{"formula": "TaSiN3", "sg": "P63/mmc", "xc": "DFT (r2SCAN)", "cell volume per atom [Å^3/atom]": 10}
{"formula": "Heusler Co2TiSn", "xc": "DFT (PBEsol)", "cell volume per atom [Å^3/atom]": 14, "measured": "volume = 13.96 Å³/atom (diffraction)"}
{"formula": "Li8LuScTi4Te13", "sg": "P3m1", "xc": "DFT (PBEsol)", "cell volume per atom [Å^3/atom]": 23}
{"formula": "La3MoO6", "sg": "C2", "xc": "DFT (r2SCAN)", "cell volume per atom [Å^3/atom]": 17}
{"formula": "Sr2ZnI6", "sg": "P21/c", "xc": "DFT (r2SCAN)", "cell volume per atom [Å^3/atom]": 48}
{"formula": "Ca4VO5", "sg": "R-3m", "xc": "DFT (r2SCAN)", "cell volume per atom [Å^3/atom]": 13}
{"formula": "In2Al", "sg": "P21/m", "xc": "DFT (r2SCAN)", "cell volume per atom [Å^3/atom]": 23}
{"formula": "Sr2AgF7", "sg": "C2/c", "xc": "DFT (r2SCAN)", "cell volume per atom [Å^3/atom]": 14}
{"formula": "Ga19Ru4O15", "sg": "P-1", "case": "non-spin-polarized", "xc": "DFT (r2SCAN)", "cell volume per atom [Å^3/atom]": 12}
{"formula": "NiFeO(PO4)", "sg": "Pnma", "xc": "r²SCAN+U", "cell volume per atom [Å^3/atom]": 11, "measured": "volume = 10.75 Å³/atom (diffraction)"}
{"formula": "Nb2FeCo", "sg": "P2", "xc": "DFT (r2SCAN)", "cell volume per atom [Å^3/atom]": 15}
{"formula": "Zr3O2", "sg": "P3121", "xc": "DFT (r2SCAN)", "cell volume per atom [Å^3/atom]": 15}
{"formula": "Ba2In2SnN4", "sg": "P21/m", "xc": "DFT (r2SCAN)", "cell volume per atom [Å^3/atom]": 22}
{"formula": "SrLa2Re4O12", "sg": "Pm", "xc": "hybrid DFT (HSE06)", "cell volume per atom [Å^3/atom]": 13}
{"formula": "Ba2PdTeO6", "sg": "I4/m", "xc": "DFT (r2SCAN)", "cell volume per atom [Å^3/atom]": 15}
{"formula": "AgCuCdGeSe4", "sg": "I-4", "xc": "r²SCAN+rVV10", "cell volume per atom [Å^3/atom]": 24}